DFT results

formula  symmetry  case  method  remark  result  expt.
AsCdK  P4/nmm  -  LDA  doubtful: it includes the strain energy of another functional's geometry  formation energy per atom -0.4 eV per atom  -
AlTaO<sub>4</sub> (aluminum orthotantalate)  P2/c  -  GGA-PBEsol  -  cell volume per atom 10 Å³/atom  AlTaO4 (C2/m): volume 11.73 Å³/atom (diffraction)
monoclinic disilver carbonate  -  (100) plane strained biaxially by +3%  vdW-DF-C09  -  cell volume per atom 12 Å³/atom  unstrained Ag2CO3 (P21/m): volume 12.57 Å³/atom (diffraction)
ZnCl<sub>2</sub> (zinc(II) chloride)  R-3m  at p = 1 GPa  PBE+D3(BJ)  -  relative volume change -3.814 %  -
AuCoF<sub>6</sub>Tl<sub>2</sub>  P-1  -  PBE+U  -  formation energy per atom -1.9 eV per atom  -
Al<sub>2</sub>GaP<sub>3</sub>  P3m1  in the InAl<sub>2</sub>P<sub>3</sub> lattice  LDA  -  mean nearest-neighbour (NN) spacing 2.407 Å; mean distance d<sub>avg</sub> of the 4 nearest atoms from the Ga site 2.407 Å  -
gray tin (elemental tin)  -  -  GGA-PBE  -  cell volume per atom 37 Å³/atom  volume 34.19 Å³/atom (diffraction)
norsethite BaC<sub>2</sub>MgO<sub>6</sub>  R-3c  -  GGA-PBE  -  cell volume per atom 13 Å³/atom  BaC2MgO6 (R32): volume 12.21 Å³/atom (diffraction)
IrPt<sub>3</sub>Si<sub>4</sub>  Pm  (010) plane strained biaxially by +2.4%  LDA  -  D(E) averaged from about 0.2 eV below to about 0.2 eV above E<sub>F</sub> 0.251 states/eV per atom  -
Au<sub>5</sub>Pd<sub>3</sub>Sn<sub>8</sub>  P-3m1  (0001) plane strained biaxially by -0.75%  r²SCAN  -  ε<sub>zz</sub> (z normal to the (0001) plane) 0.789 %  -
Ge<sub>2</sub>O<sub>6</sub>TiZr  P4mm  -  revTPSS  -  hole effective mass m<sub>h</sub>* harmonically averaged over directions 0.606 m₀  -
BeSiZr  P6<sub>3</sub>/mmc  (11-20) in-plane biaxial strain of -3%, no out-of-plane cell relaxation  LDA (VWN)  -  calculated bandgap energy 0.0 eV  -